We ran r2SCAN on Ca3Li6Sn5 (Immm) and found that its volume is 23.1 Å³/atom.

When Ba2O4Ti (P2_1/c) is calculated with HSE06, the volume is 17.8 Å³/atom. In experiments on Ba2O4Ti (P21/c), the volume is 17.61 Å³/atom (diffraction).